compound & space group & system & theory & remark & result & experimental value \\
\hline
BiSbTe$_3$ & - & two-dimensional crystal & HSE06@PBE & - & EA 4.07 eV & - \\
chalcopyrite-type zinc silicon phosphide & - & - & PBE & - & bulk modulus 84 GPa & bulk modulus = 97.5 GPa (powder) \\
tetragonal CaMnPb & P4/nmm & - & WC+SOC & not the ground state & net magnetization 1.28 μ_B/atom & - \\
monoclinic YScSi$_2$O$_7$ & C2 & -0.8% biaxial strain parallel to (100) & GW (G₀W₀@PBE) & - & computed E$_g$^dir 7.492 eV & - \\
trigonal TaVN & P3m1 & - & PBE & - & volume 12.2 Å^3/atom & - \\
CuScCr2Se6 & R3 & - & PBE & - & density of states within about 0.2 eV of the Fermi energy 0.436 states/eV per atom; spin polarisation of the electronic states near the Fermi level 46.18 %; highest spin moment of any atom 2.597 μB & - \\
orthorhombic Ni$_4$Pt$_2$Si$_3$ & Amm2 & under uniaxial strain of -0.5% in the [010] direction & PBE & - & first-shell Pt bond distance (max.) 2.430 Å; average strain perpendicular to the loading direction 0.227 % & - \\
LaYO3 & P3m1 & - & r2SCAN & - & volume 15.0 Å^3/atom & - \\